{"compound": "Al2VS4", "space_group": "P-3m1", "method": "r2SCAN+rVV10", "magnetic moment per atom [Bohr magnetons per atom]": 0.00}
{"compound": "post-spinel manganese(II,III) oxide", "method": "r2SCAN", "magnetic moment per atom [Bohr magnetons per atom]": 0.00, "experiment": "Mn3O4 (spinel): saturation moment per atom = 0.264 μB (4 K)"}
{"compound": "V₃GeN", "space_group": "Cmcm", "method": "r2SCAN", "magnetic moment per atom [Bohr magnetons per atom]": 0.00}
{"compound": "InAlSeS2", "space_group": "Cmc21", "method": "HSE06+D3", "magnetic moment per atom [Bohr magnetons per atom]": 0.00}
{"compound": "Gd₃Ni₇B₂", "space_group": "P6₃/mmc", "method": "r2SCAN", "remark": "the magnetic order is undecided", "magnetic moment per atom [Bohr magnetons per atom]": 0.60, "experiment": "saturation moment per atom = 1.74 μB (4.2 K, at 7 T)"}
{"compound": "Fe8Ga", "space_group": "R-3", "method": "r2SCAN", "magnetic moment per atom [Bohr magnetons per atom]": 2.27}
{"compound": "Sr₈Y₄CuW₃O₂₄", "space_group": "P1̄", "method": "r2SCAN+U+rVV10", "magnetic moment per atom [Bohr magnetons per atom]": 0.00}
{"compound": "Rh₅AuGa₄", "space_group": "R3̄m", "method": "r2SCAN", "magnetic moment per atom [Bohr magnetons per atom]": 0.00}
{"compound": "Ti₆CN₂", "space_group": "P4₂/mnm", "method": "r2SCAN", "magnetic moment per atom [Bohr magnetons per atom]": 0.00}
{"compound": "ordered MgTe₀.₂Se₀.₈", "space_group": "I4̄m2", "method": "r2SCAN+rVV10", "magnetic moment per atom [Bohr magnetons per atom]": 0.00}
{"compound": "verneite (Na₂Ca₃Al₂F₁₄)", "method": "r2SCAN", "magnetic moment per atom [Bohr magnetons per atom]": 0.00}
{"compound": "pilsenite (Bi4Te3)", "space_group": "R-3m", "method": "optB88-vdW", "magnetic moment per atom [Bohr magnetons per atom]": 0.00}
{"compound": "V4Mo2O13", "space_group": "C2/m", "method": "r2SCAN+U", "magnetic moment per atom [Bohr magnetons per atom]": 0.32}
{"compound": "Cu₂MgSiTeSe₃", "space_group": "Cm", "method": "r2SCAN", "magnetic moment per atom [Bohr magnetons per atom]": 0.00}
{"compound": "ZrCu₂P₂", "space_group": "P3̄m1", "method": "r2SCAN", "magnetic moment per atom [Bohr magnetons per atom]": 0.00}
{"compound": "LiCaBr₃", "space_group": "P2₁/m", "method": "r2SCAN+rVV10", "magnetic moment per atom [Bohr magnetons per atom]": 0.00}
{"compound": "Mn₂Ir", "space_group": "Cmcm", "method": "r2SCAN", "magnetic moment per atom [Bohr magnetons per atom]": 0.00}
{"compound": "Mg5Se4S", "space_group": "I-4", "method": "r2SCAN", "magnetic moment per atom [Bohr magnetons per atom]": 0.00}
{"compound": "Ag₂ZnGeTe₄", "space_group": "I4̄", "method": "r2SCAN", "magnetic moment per atom [Bohr magnetons per atom]": 0.00}
{"compound": "Ti₄Sn", "space_group": "Imma", "method": "r2SCAN", "magnetic moment per atom [Bohr magnetons per atom]": 0.00}
{"compound": "Li₂TiTeO₆", "space_group": "Pnn2", "method": "r2SCAN", "magnetic moment per atom [Bohr magnetons per atom]": 0.00}
{"compound": "YAlO3", "space_group": "Pnma", "method": "HSE06", "magnetic moment per atom [Bohr magnetons per atom]": 0.00}
{"compound": "SrPdIn₃", "space_group": "Pnma", "method": "r2SCAN", "magnetic moment per atom [Bohr magnetons per atom]": 0.00}
{"compound": "Nb₂Fe₃Co", "space_group": "P6₃/mmc", "method": "r2SCAN", "magnetic moment per atom [Bohr magnetons per atom]": 1.48}
{"compound": "MnFe₄", "space_group": "Fmmm", "method": "r2SCAN", "magnetic moment per atom [Bohr magnetons per atom]": 0.00}
{"compound": "CaMnTi₈(PO₄)₁₂", "space_group": "R3̄", "method": "r2SCAN+U", "remark": "the magnetic order is undecided", "magnetic moment per atom [Bohr magnetons per atom]": 0.07}
{"compound": "CuScSeS", "space_group": "C2/m", "method": "r2SCAN", "magnetic moment per atom [Bohr magnetons per atom]": 0.00}
{"compound": "Heusler Co₂FeGe", "space_group": "Fm3̄m", "method": "PBEsol", "magnetic moment per atom [Bohr magnetons per atom]": 1.36, "experiment": "saturation moment per atom = 1.498 μB (polycrystal, saturation magnetization)"}
{"compound": "Ag2InGaTe4", "space_group": "I-4", "method": "r2SCAN", "magnetic moment per atom [Bohr magnetons per atom]": 0.00}
{"compound": "Ca2In", "space_group": "Pnma", "method": "r2SCAN", "magnetic moment per atom [Bohr magnetons per atom]": 0.00}
{"compound": "sapphire (alumina)", "method": "r2SCAN+rVV10", "magnetic moment per atom [Bohr magnetons per atom]": 0.00}
{"compound": "BaScO₃", "space_group": "Pm3̄m", "method": "r2SCAN", "magnetic moment per atom [Bohr magnetons per atom]": 0.20}